Compound, Symmetry, System, Functional, Remark, Mean atomic volume [Å³ per atom], measured
Ta2W2Ir, I4/mmm, -, PET-OMat-S (machine-learned potential), -, 17, -
HfPd2Cu, I4/mmm, -, PET-MAD-S 1.6 (machine-learned potential), -, 15, -
WIr2Co, Amm2, -, r2SCAN meta-GGA, -, 14, -
Pd2CuGa, P4/mmm, +1.6% biaxial strain in the (001) plane, PET-OMat-S (machine-learned potential), -, 14, -
metallic rhodium (Rh), R-3m, at 3 GPa, MEAM (force field), -, 14, Rh (Fm-3m) at ambient pressure: volume 13.75 Å³/atom (diffraction)
La2OS2, P4/nmm, -, vdW-DF-C09, -, 23, -
Ti6Si2BC, C2/m, +2% biaxial strain in the (001) plane, MACE-MPA-0 (machine-learned potential), -, 14, -
Ag8In3Sn, R3m, -, HSE06 hybrid DFT, -, 20, -
RbLaAs, Imm2, -, r2SCAN meta-GGA, -, 34, -
lithium niobite (LiNbO2), P63/mmc, +3% uniaxial strain along [1-100], r2SCAN meta-GGA, -, 10, unstrained LiNbO2 (P63/mmc): volume 9.66 Å³/atom (diffraction)
SrPd5Ge2, Immm, +3.6% biaxial strain in the (001) plane, DFT (PBEsol), -, 18, -
Fe4PtPd, F-43m, -1% uniaxial strain along [001], MACE-MPA-0 (machine-learned potential), -, 13, -
NaLaIn2I6, R3, -1.5% uniaxial strain along [0001], PET-OMat-S (machine-learned potential), -, 47, -
Au3Pd, I4/mmm, -, DFT-LDA, -, 16, -
TiCoNi2Ge2, P4mm, -, HSE06 hybrid DFT, doubtful, 14, -
cesium hexafluororhenate(IV) (Cs2ReF6), P-3m1, +1.5% biaxial strain in the (0001) plane, DFT (PBEsol), -, 19, -
Sn2Ge5S7, R-3m, -, PET-OMAD-S (machine-learned potential), -, 20, -
Sr3C, Cmme, at 1 GPa, CHGNet 0.3.0 (machine-learned potential), -, 34, -
Al2MoC2, P-6m2, -, DFT (PBEsol), -, 12, -
Hf6PtAl2, P-62m, -0.8% uniaxial strain along [1-100], DFT (PBEsol), -, 20, -
Mg2Pt4B, Cmmm, at 6 GPa, PET-OMAD-S (machine-learned potential), -, 14, -
CrCo2Ge, P4/mmm, +1.6% biaxial strain in the (110) plane, DFT (PBEsol), -, 12, -
Sc2CuO4, I4/mmm, -, MACE-MPA-0 (machine-learned potential), -, 11, -
CoCuIn, I4mm, at 4 GPa, r2SCAN meta-GGA, -, 13, -